Calculated properties

## cubic CrB$_4$O$_6$N (F$\bar{4}$3m, No. 216), temperature: 300, grain: 20
r2SCAN+U results
remark: without scattering by spins
maximum directional κ$_L$ at 300 K from the r2SCAN+U phonon Boltzmann transport equation: 107.01 W/(m K)
orientation-averaged κ$_{ph}$ at 300 K with all elements monoisotopic (Boltzmann transport, r2SCAN with a Hubbard U correction): 110.48 W/(m K)
κ$_{ph}$,a (300 K, r2SCAN+U BTE): 107.01 W/(m K)
b-axis κ$_L$ at 300 K from the phonon BTE with r2SCAN+U: 107.01 W/(m K)
r²SCAN+U Boltzmann transport lattice thermal conductivity κ$_{lat}$ along [001] at 300 K: 107.01 W/(m K)

## triclinic Cs$_3$CuO$_3$ (P$\bar{1}$, No. 2), temperature: 300
r2SCAN+U results
maximum directional κ$_L$ at 300 K from the r2SCAN+U phonon Boltzmann transport equation: 1.11 W/(m K)
orientation-averaged κ$_{ph}$ at 300 K with all elements monoisotopic (Boltzmann transport, r2SCAN with a Hubbard U correction): 0.81 W/(m K)
Γ$_{4ph}$/Γ$_{total}$ of heat-carrying phonons at 300 K (r2SCAN+U, BTE): 14.0 %
Λ$_{50}$ (r2SCAN+U phonon BTE, 300 K): 8.2 nm
κ$_{ph}$,a (300 K, r2SCAN+U BTE): 0.83 W/(m K)
b-axis κ$_L$ at 300 K from the phonon BTE with r2SCAN+U: 0.80 W/(m K)

## hexagonal PbCoGeO$_4$ (P6$_3$, No. 173), temperature: 300
r2SCAN+U results
remark: without scattering by spins
maximum directional κ$_L$ at 300 K from the r2SCAN+U phonon Boltzmann transport equation: 0.95 W/(m K)
orientation-averaged κ$_{ph}$ at 300 K with all elements monoisotopic (Boltzmann transport, r2SCAN with a Hubbard U correction): 0.91 W/(m K)
κ$_{ph}$,a (300 K, r2SCAN+U BTE): 0.95 W/(m K)
b-axis κ$_L$ at 300 K from the phonon BTE with r2SCAN+U: 0.95 W/(m K)
r²SCAN+U Boltzmann transport lattice thermal conductivity κ$_{lat}$ along [001] at 300 K: 0.83 W/(m K)

## hexagonal PbCoSiO$_4$ (P6$_3$, No. 173), temperature: 300
r2SCAN+U results
remark: without scattering by spins
maximum directional κ$_L$ at 300 K from the r2SCAN+U phonon Boltzmann transport equation: 1.13 W/(m K)
orientation-averaged κ$_{ph}$ at 300 K with all elements monoisotopic (Boltzmann transport, r2SCAN with a Hubbard U correction): 1.10 W/(m K)
κ$_{ph}$,a (300 K, r2SCAN+U BTE): 1.13 W/(m K)
b-axis κ$_L$ at 300 K from the phonon BTE with r2SCAN+U: 1.13 W/(m K)
r²SCAN+U Boltzmann transport lattice thermal conductivity κ$_{lat}$ along [001] at 300 K: 1.02 W/(m K)

## tetragonal Al$_2$WO$_6$ (P4$_2$/mnm, No. 136), temperature: 300
r2SCAN+U results
maximum directional κ$_L$ at 300 K from the r2SCAN+U phonon Boltzmann transport equation: 15.74 W/(m K)
orientation-averaged κ$_{ph}$ at 300 K with all elements monoisotopic (Boltzmann transport, r2SCAN with a Hubbard U correction): 15.42 W/(m K)
Γ$_{4ph}$/Γ$_{total}$ of heat-carrying phonons at 300 K (r2SCAN+U, BTE): 3.0 %
Λ$_{50}$ (r2SCAN+U phonon BTE, 300 K): 64.0 nm
κ$_{ph}$,a (300 K, r2SCAN+U BTE): 15.74 W/(m K)
b-axis κ$_L$ at 300 K from the phonon BTE with r2SCAN+U: 15.74 W/(m K)

## monoclinic Na$_3$AgCu$_4$O$_8$ (C2/m, No. 12), temperature: 300
r2SCAN+U results
maximum directional κ$_L$ at 300 K from the r2SCAN+U phonon Boltzmann transport equation: 25.87 W/(m K)
orientation-averaged κ$_{ph}$ at 300 K with all elements monoisotopic (Boltzmann transport, r2SCAN with a Hubbard U correction): 10.38 W/(m K)
Γ$_{4ph}$/Γ$_{total}$ of heat-carrying phonons at 300 K (r2SCAN+U, BTE): 12.0 %
Λ$_{50}$ (r2SCAN+U phonon BTE, 300 K): 13.8 nm
κ$_{ph}$,a (300 K, r2SCAN+U BTE): 2.51 W/(m K)
b-axis κ$_L$ at 300 K from the phonon BTE with r2SCAN+U: 25.87 W/(m K)

## orthorhombic CsCuO (Cmcm, No. 63), temperature: 300
r2SCAN+U results
maximum directional κ$_L$ at 300 K from the r2SCAN+U phonon Boltzmann transport equation: 2.21 W/(m K)
orientation-averaged κ$_{ph}$ at 300 K with all elements monoisotopic (Boltzmann transport, r2SCAN with a Hubbard U correction): 1.39 W/(m K)
Γ$_{4ph}$/Γ$_{total}$ of heat-carrying phonons at 300 K (r2SCAN+U, BTE): 18.4 %
Λ$_{50}$ (r2SCAN+U phonon BTE, 300 K): 6.5 nm
κ$_{ph}$,a (300 K, r2SCAN+U BTE): 1.14 W/(m K)
b-axis κ$_L$ at 300 K from the phonon BTE with r2SCAN+U: 0.79 W/(m K)

## rhombohedral Mo$_2$O$_3$ (R$\bar{3}$c, No. 167), temperature: 300
r2SCAN+U results
remark: without scattering by spins
maximum directional κ$_L$ at 300 K from the r2SCAN+U phonon Boltzmann transport equation: 41.00 W/(m K)
orientation-averaged κ$_{ph}$ at 300 K with all elements monoisotopic (Boltzmann transport, r2SCAN with a Hubbard U correction): 31.34 W/(m K)
κ$_{ph}$,a (300 K, r2SCAN+U BTE): 24.39 W/(m K)
b-axis κ$_L$ at 300 K from the phonon BTE with r2SCAN+U: 24.39 W/(m K)
r²SCAN+U Boltzmann transport lattice thermal conductivity κ$_{lat}$ along [001] at 300 K: 41.00 W/(m K)

## rhombohedral TmCuO$_2$ (R$\bar{3}$m, No. 166), temperature: 300
r2SCAN+U results
maximum directional κ$_L$ at 300 K from the r2SCAN+U phonon Boltzmann transport equation: 26.42 W/(m K)
orientation-averaged κ$_{ph}$ at 300 K with all elements monoisotopic (Boltzmann transport, r2SCAN with a Hubbard U correction): 23.65 W/(m K)
Γ$_{4ph}$/Γ$_{total}$ of heat-carrying phonons at 300 K (r2SCAN+U, BTE): 12.5 %
Λ$_{50}$ (r2SCAN+U phonon BTE, 300 K): 194.9 nm
κ$_{ph}$,a (300 K, r2SCAN+U BTE): 21.86 W/(m K)
b-axis κ$_L$ at 300 K from the phonon BTE with r2SCAN+U: 21.86 W/(m K)

## rhombohedral Cu$_4$MgTa$_3$O$_{12}$ (R3, No. 146), temperature: 300
r2SCAN+U results
remark: without scattering by spins
maximum directional κ$_L$ at 300 K from the r2SCAN+U phonon Boltzmann transport equation: 4.95 W/(m K)
orientation-averaged κ$_{ph}$ at 300 K with all elements monoisotopic (Boltzmann transport, r2SCAN with a Hubbard U correction): 4.58 W/(m K)
κ$_{ph}$,a (300 K, r2SCAN+U BTE): 4.36 W/(m K)
b-axis κ$_L$ at 300 K from the phonon BTE with r2SCAN+U: 4.36 W/(m K)
r²SCAN+U Boltzmann transport lattice thermal conductivity κ$_{lat}$ along [001] at 300 K: 4.95 W/(m K)

## trigonal Mn$_2$TiO$_6$ (P$\bar{3}$1m, No. 162), temperature: 300
r2SCAN+U results
remark: without scattering by spins
maximum directional κ$_L$ at 300 K from the r2SCAN+U phonon Boltzmann transport equation: 16.86 W/(m K)
orientation-averaged κ$_{ph}$ at 300 K with all elements monoisotopic (Boltzmann transport, r2SCAN with a Hubbard U correction): 16.11 W/(m K)
κ$_{ph}$,a (300 K, r2SCAN+U BTE): 16.86 W/(m K)
b-axis κ$_L$ at 300 K from the phonon BTE with r2SCAN+U: 16.86 W/(m K)
r²SCAN+U Boltzmann transport lattice thermal conductivity κ$_{lat}$ along [001] at 300 K: 14.35 W/(m K)

## orthorhombic FeAlF$_5$ (Cmcm, No. 63), temperature: 300
r2SCAN+U results
remark: without scattering by spins
maximum directional κ$_L$ at 300 K from the r2SCAN+U phonon Boltzmann transport equation: 4.70 W/(m K)
orientation-averaged κ$_{ph}$ at 300 K with all elements monoisotopic (Boltzmann transport, r2SCAN with a Hubbard U correction): 3.33 W/(m K)
κ$_{ph}$,a (300 K, r2SCAN+U BTE): 4.70 W/(m K)
b-axis κ$_L$ at 300 K from the phonon BTE with r2SCAN+U: 2.92 W/(m K)
r²SCAN+U Boltzmann transport lattice thermal conductivity κ$_{lat}$ along [001] at 300 K: 2.36 W/(m K)

## orthorhombic Fe$_2$Al$_2$As$_2$O$_9$ (Pbam, No. 55), temperature: 300
r2SCAN+U results
remark: without scattering by spins
maximum directional κ$_L$ at 300 K from the r2SCAN+U phonon Boltzmann transport equation: 11.85 W/(m K)
orientation-averaged κ$_{ph}$ at 300 K with all elements monoisotopic (Boltzmann transport, r2SCAN with a Hubbard U correction): 9.20 W/(m K)
κ$_{ph}$,a (300 K, r2SCAN+U BTE): 6.01 W/(m K)
b-axis κ$_L$ at 300 K from the phonon BTE with r2SCAN+U: 9.62 W/(m K)
r²SCAN+U Boltzmann transport lattice thermal conductivity κ$_{lat}$ along [001] at 300 K: 11.85 W/(m K)

## tetragonal Cu$_2$ZnO$_3$ (I$\bar{4}$m2, No. 119), temperature: 300
r2SCAN+U results
remark: without scattering by spins
maximum directional κ$_L$ at 300 K from the r2SCAN+U phonon Boltzmann transport equation: 37.37 W/(m K)
orientation-averaged κ$_{ph}$ at 300 K with all elements monoisotopic (Boltzmann transport, r2SCAN with a Hubbard U correction): 28.96 W/(m K)
κ$_{ph}$,a (300 K, r2SCAN+U BTE): 37.37 W/(m K)
b-axis κ$_L$ at 300 K from the phonon BTE with r2SCAN+U: 37.37 W/(m K)
r²SCAN+U Boltzmann transport lattice thermal conductivity κ$_{lat}$ along [001] at 300 K: 8.60 W/(m K)

## CsMnCrF7 (C2), temperature: 300
r2SCAN+U results
remark: without scattering by spins
maximum directional κ$_L$ at 300 K from the r2SCAN+U phonon Boltzmann transport equation: 1.91 W/(m K)
orientation-averaged κ$_{ph}$ at 300 K with all elements monoisotopic (Boltzmann transport, r2SCAN with a Hubbard U correction): 1.50 W/(m K)
κ$_{ph}$,a (300 K, r2SCAN+U BTE): 1.91 W/(m K)
b-axis κ$_L$ at 300 K from the phonon BTE with r2SCAN+U: 0.74 W/(m K)
r²SCAN+U Boltzmann transport lattice thermal conductivity κ$_{lat}$ along [001] at 300 K: 1.89 W/(m K)

## rhombohedral NiPd(BO$_3$)$_2$ (R$\bar{3}$, No. 148), temperature: 300
r2SCAN+U results
remark: without scattering by spins
maximum directional κ$_L$ at 300 K from the r2SCAN+U phonon Boltzmann transport equation: 32.63 W/(m K)
orientation-averaged κ$_{ph}$ at 300 K with all elements monoisotopic (Boltzmann transport, r2SCAN with a Hubbard U correction): 29.60 W/(m K)
κ$_{ph}$,a (300 K, r2SCAN+U BTE): 32.63 W/(m K)
b-axis κ$_L$ at 300 K from the phonon BTE with r2SCAN+U: 32.63 W/(m K)
r²SCAN+U Boltzmann transport lattice thermal conductivity κ$_{lat}$ along [001] at 300 K: 20.72 W/(m K)

## hexagonal FeOF (P$\bar{6}$m2, No. 187), temperature: 300, grain: 50
r2SCAN+U results
remark: without scattering by spins
maximum directional κ$_L$ at 300 K from the r2SCAN+U phonon Boltzmann transport equation: 28.63 W/(m K)
orientation-averaged κ$_{ph}$ at 300 K with all elements monoisotopic (Boltzmann transport, r2SCAN with a Hubbard U correction): 19.36 W/(m K)
κ$_{ph}$,a (300 K, r2SCAN+U BTE): 14.66 W/(m K)
b-axis κ$_L$ at 300 K from the phonon BTE with r2SCAN+U: 14.66 W/(m K)
r²SCAN+U Boltzmann transport lattice thermal conductivity κ$_{lat}$ along [001] at 300 K: 28.63 W/(m K)

## tetragonal Ti$_3$GeO$_8$ (P$\bar{4}$m2, No. 115), temperature: 300
r2SCAN+U results
maximum directional κ$_L$ at 300 K from the r2SCAN+U phonon Boltzmann transport equation: 13.80 W/(m K)
orientation-averaged κ$_{ph}$ at 300 K with all elements monoisotopic (Boltzmann transport, r2SCAN with a Hubbard U correction): 11.39 W/(m K)
Γ$_{4ph}$/Γ$_{total}$ of heat-carrying phonons at 300 K (r2SCAN+U, BTE): 8.9 %
Λ$_{50}$ (r2SCAN+U phonon BTE, 300 K): 24.1 nm
κ$_{ph}$,a (300 K, r2SCAN+U BTE): 13.80 W/(m K)
b-axis κ$_L$ at 300 K from the phonon BTE with r2SCAN+U: 13.80 W/(m K)

## NiAu3O6 (P3121), temperature: 300, grain: 50
r2SCAN+U results
remark: without scattering by spins
maximum directional κ$_L$ at 300 K from the r2SCAN+U phonon Boltzmann transport equation: 15.58 W/(m K)
orientation-averaged κ$_{ph}$ at 300 K with all elements monoisotopic (Boltzmann transport, r2SCAN with a Hubbard U correction): 15.42 W/(m K)
κ$_{ph}$,a (300 K, r2SCAN+U BTE): 15.58 W/(m K)
b-axis κ$_L$ at 300 K from the phonon BTE with r2SCAN+U: 15.58 W/(m K)
r²SCAN+U Boltzmann transport lattice thermal conductivity κ$_{lat}$ along [001] at 300 K: 14.89 W/(m K)

## rhombohedral Mg$_4$VO$_5$ (R$\bar{3}$m, No. 166), temperature: 300
r2SCAN+U results
remark: without scattering by spins
maximum directional κ$_L$ at 300 K from the r2SCAN+U phonon Boltzmann transport equation: 31.35 W/(m K)
orientation-averaged κ$_{ph}$ at 300 K with all elements monoisotopic (Boltzmann transport, r2SCAN with a Hubbard U correction): 29.88 W/(m K)
κ$_{ph}$,a (300 K, r2SCAN+U BTE): 31.35 W/(m K)
b-axis κ$_L$ at 300 K from the phonon BTE with r2SCAN+U: 31.35 W/(m K)
r²SCAN+U Boltzmann transport lattice thermal conductivity κ$_{lat}$ along [001] at 300 K: 19.20 W/(m K)

## hexagonal Mg$_2$W$_3$O$_8$ (P6$_3$mc, No. 186), temperature: 300
r2SCAN+U results
maximum directional κ$_L$ at 300 K from the r2SCAN+U phonon Boltzmann transport equation: 23.62 W/(m K)
orientation-averaged κ$_{ph}$ at 300 K with all elements monoisotopic (Boltzmann transport, r2SCAN with a Hubbard U correction): 19.96 W/(m K)
Γ$_{4ph}$/Γ$_{total}$ of heat-carrying phonons at 300 K (r2SCAN+U, BTE): 1.6 %
Λ$_{50}$ (r2SCAN+U phonon BTE, 300 K): 103.2 nm
κ$_{ph}$,a (300 K, r2SCAN+U BTE): 23.62 W/(m K)
b-axis κ$_L$ at 300 K from the phonon BTE with r2SCAN+U: 23.62 W/(m K)

## monoclinic CdZn$_3$Ni$_4$Pd$_2$Pt$_2$O$_{16}$ (C2, No. 5), temperature: 300, grain: 50
r2SCAN+U results
remark: without scattering by spins
maximum directional κ$_L$ at 300 K from the r2SCAN+U phonon Boltzmann transport equation: 16.51 W/(m K)
orientation-averaged κ$_{ph}$ at 300 K with all elements monoisotopic (Boltzmann transport, r2SCAN with a Hubbard U correction): 16.43 W/(m K)
κ$_{ph}$,a (300 K, r2SCAN+U BTE): 16.24 W/(m K)
b-axis κ$_L$ at 300 K from the phonon BTE with r2SCAN+U: 16.51 W/(m K)
r²SCAN+U Boltzmann transport lattice thermal conductivity κ$_{lat}$ along [001] at 300 K: 15.80 W/(m K)

## rhombohedral MgNiO$_2$ (R$\bar{3}$m, No. 166), temperature: 300
r2SCAN+U results
remark: without scattering by spins
maximum directional κ$_L$ at 300 K from the r2SCAN+U phonon Boltzmann transport equation: 27.37 W/(m K)
orientation-averaged κ$_{ph}$ at 300 K with all elements monoisotopic (Boltzmann transport, r2SCAN with a Hubbard U correction): 27.37 W/(m K)
κ$_{ph}$,a (300 K, r2SCAN+U BTE): 27.37 W/(m K)
b-axis κ$_L$ at 300 K from the phonon BTE with r2SCAN+U: 27.37 W/(m K)
r²SCAN+U Boltzmann transport lattice thermal conductivity κ$_{lat}$ along [001] at 300 K: 22.67 W/(m K)

## triclinic V$_6$Si$_2$O$_{13}$ (P$\bar{1}$, No. 2), temperature: 300
r2SCAN+U results
remark: without scattering by spins
maximum directional κ$_L$ at 300 K from the r2SCAN+U phonon Boltzmann transport equation: 18.86 W/(m K)
orientation-averaged κ$_{ph}$ at 300 K with all elements monoisotopic (Boltzmann transport, r2SCAN with a Hubbard U correction): 15.33 W/(m K)
κ$_{ph}$,a (300 K, r2SCAN+U BTE): 18.78 W/(m K)
b-axis κ$_L$ at 300 K from the phonon BTE with r2SCAN+U: 18.45 W/(m K)
r²SCAN+U Boltzmann transport lattice thermal conductivity κ$_{lat}$ along [001] at 300 K: 9.65 W/(m K)

## rhombohedral FeAl$_3$O$_6$ (R3, No. 146), temperature: 300
r2SCAN+U results
remark: without scattering by spins
maximum directional κ$_L$ at 300 K from the r2SCAN+U phonon Boltzmann transport equation: 18.92 W/(m K)
orientation-averaged κ$_{ph}$ at 300 K with all elements monoisotopic (Boltzmann transport, r2SCAN with a Hubbard U correction): 18.53 W/(m K)
κ$_{ph}$,a (300 K, r2SCAN+U BTE): 18.26 W/(m K)
b-axis κ$_L$ at 300 K from the phonon BTE with r2SCAN+U: 18.26 W/(m K)
r²SCAN+U Boltzmann transport lattice thermal conductivity κ$_{lat}$ along [001] at 300 K: 18.92 W/(m K)

## rhombohedral CuCrO$_2$ (R$\bar{3}$m, No. 166), temperature: 300
r2SCAN+U results
remark: without scattering by spins
maximum directional κ$_L$ at 300 K from the r2SCAN+U phonon Boltzmann transport equation: 75.44 W/(m K)
orientation-averaged κ$_{ph}$ at 300 K with all elements monoisotopic (Boltzmann transport, r2SCAN with a Hubbard U correction): 69.11 W/(m K)
κ$_{ph}$,a (300 K, r2SCAN+U BTE): 62.76 W/(m K)
b-axis κ$_L$ at 300 K from the phonon BTE with r2SCAN+U: 62.76 W/(m K)
r²SCAN+U Boltzmann transport lattice thermal conductivity κ$_{lat}$ along [001] at 300 K: 75.44 W/(m K)
experiment: thermal conductivity = 5.5 W/(m K) (polycrystal, 300 K)

## Na2Ni5O10 (C2/m), temperature: 300
r2SCAN+U results
remark: without scattering by spins
maximum directional κ$_L$ at 300 K from the r2SCAN+U phonon Boltzmann transport equation: 14.46 W/(m K)
orientation-averaged κ$_{ph}$ at 300 K with all elements monoisotopic (Boltzmann transport, r2SCAN with a Hubbard U correction): 9.78 W/(m K)
κ$_{ph}$,a (300 K, r2SCAN+U BTE): 14.44 W/(m K)
b-axis κ$_L$ at 300 K from the phonon BTE with r2SCAN+U: 12.86 W/(m K)
r²SCAN+U Boltzmann transport lattice thermal conductivity κ$_{lat}$ along [001] at 300 K: 3.00 W/(m K)

## monoclinic Cu$_2$NiSiO$_4$ (P2/m, No. 10), temperature: 300
r2SCAN+U results
remark: without scattering by spins
maximum directional κ$_L$ at 300 K from the r2SCAN+U phonon Boltzmann transport equation: 35.41 W/(m K)
orientation-averaged κ$_{ph}$ at 300 K with all elements monoisotopic (Boltzmann transport, r2SCAN with a Hubbard U correction): 26.27 W/(m K)
κ$_{ph}$,a (300 K, r2SCAN+U BTE): 18.19 W/(m K)
b-axis κ$_L$ at 300 K from the phonon BTE with r2SCAN+U: 23.03 W/(m K)
r²SCAN+U Boltzmann transport lattice thermal conductivity κ$_{lat}$ along [001] at 300 K: 33.84 W/(m K)

## rhombohedral CoAlO$_3$ (R$\bar{3}$, No. 148), temperature: 300, grain: 20
r2SCAN+U results
maximum directional κ$_L$ at 300 K from the r2SCAN+U phonon Boltzmann transport equation: 44.77 W/(m K)
orientation-averaged κ$_{ph}$ at 300 K with all elements monoisotopic (Boltzmann transport, r2SCAN with a Hubbard U correction): 44.23 W/(m K)
Γ$_{4ph}$/Γ$_{total}$ of heat-carrying phonons at 300 K (r2SCAN+U, BTE): 2.0 %
Λ$_{50}$ (r2SCAN+U phonon BTE, 300 K): 86.1 nm
κ$_{ph}$,a (300 K, r2SCAN+U BTE): 44.77 W/(m K)
b-axis κ$_L$ at 300 K from the phonon BTE with r2SCAN+U: 44.77 W/(m K)

## BaCu2O4 (P4/mnc), temperature: 300
r2SCAN+U results
maximum directional κ$_L$ at 300 K from the r2SCAN+U phonon Boltzmann transport equation: 27.41 W/(m K)
orientation-averaged κ$_{ph}$ at 300 K with all elements monoisotopic (Boltzmann transport, r2SCAN with a Hubbard U correction): 11.61 W/(m K)
Γ$_{4ph}$/Γ$_{total}$ of heat-carrying phonons at 300 K (r2SCAN+U, BTE): 14.0 %
Λ$_{50}$ (r2SCAN+U phonon BTE, 300 K): 20.3 nm
κ$_{ph}$,a (300 K, r2SCAN+U BTE): 3.23 W/(m K)
b-axis κ$_L$ at 300 K from the phonon BTE with r2SCAN+U: 3.23 W/(m K)

## tetragonal Ti$_3$SnO$_8$ (P$\bar{4}$m2, No. 115), temperature: 300
r2SCAN+U results
maximum directional κ$_L$ at 300 K from the r2SCAN+U phonon Boltzmann transport equation: 11.11 W/(m K)
orientation-averaged κ$_{ph}$ at 300 K with all elements monoisotopic (Boltzmann transport, r2SCAN with a Hubbard U correction): 9.16 W/(m K)
Γ$_{4ph}$/Γ$_{total}$ of heat-carrying phonons at 300 K (r2SCAN+U, BTE): 7.6 %
Λ$_{50}$ (r2SCAN+U phonon BTE, 300 K): 20.6 nm
κ$_{ph}$,a (300 K, r2SCAN+U BTE): 11.11 W/(m K)
b-axis κ$_L$ at 300 K from the phonon BTE with r2SCAN+U: 11.11 W/(m K)

## CsTlTi4V6O24 (R-3), temperature: 300
r2SCAN+U results
maximum directional κ$_L$ at 300 K from the r2SCAN+U phonon Boltzmann transport equation: 1.30 W/(m K)
orientation-averaged κ$_{ph}$ at 300 K with all elements monoisotopic (Boltzmann transport, r2SCAN with a Hubbard U correction): 1.26 W/(m K)
Γ$_{4ph}$/Γ$_{total}$ of heat-carrying phonons at 300 K (r2SCAN+U, BTE): 23.4 %
Λ$_{50}$ (r2SCAN+U phonon BTE, 300 K): 1.0 nm
κ$_{ph}$,a (300 K, r2SCAN+U BTE): 1.23 W/(m K)
b-axis κ$_L$ at 300 K from the phonon BTE with r2SCAN+U: 1.23 W/(m K)